Computed values

1. monoclinic Ga2B3P5O20 (C2, no. 5): DFT (r2SCAN) volume 12.1 Å³/atom
2. cubic Tl2HgF6 (F-43m, no. 216): DFT (r2SCAN) volume 19.4 Å³/atom
3. hexagonal BaPt2Zn3 (P6/mmm, no. 191), no spin: DFT (r2SCAN) volume 19.6 Å³/atom
4. monoclinic Cd3AsI3 (Cm, no. 8): DFT (r2SCAN) volume 38.1 Å³/atom
5. brownmillerite-type Sr2MnAlO5: r2SCAN+U volume 13.1 Å³/atom
6. triclinic GeS2Br6F6 (P-1, no. 2): r2SCAN+D4 volume 24.7 Å³/atom
7. tetragonal CsZn4SbAs2 (P4/mmm, no. 123): DFT (r2SCAN) volume 24.7 Å³/atom
8. gaspéite (NiCO3): r2SCAN+rVV10 volume 8.8 Å³/atom; vs experiment: volume = 8.98 Å³/atom (diffraction)